Compound & Space group & Case & Theory & Calculated band gap [eV] & experiment \\
\hline
CoFeLa2Si2 & P-4m2, tetragonal & - & DFT (LDA) & 0.00 & - \\
BaTiS3 & P63/mmc & - & DFT (r2SCAN) & 0.00 & band gap 0.35 eV (lowest absorption edge in polarised infrared transmission) \\
ScSbSe2Te & R3m, rhombohedral & - & PBE+D3(BJ) & 0.51 & - \\
zirconium(IV) oxide & P42/mnm, tetragonal & using the TiO2 cell parameters & hybrid DFT (HSE06) & 5.64 & unstrained ZrO2 (phase not stated): band gap 5.8 eV \\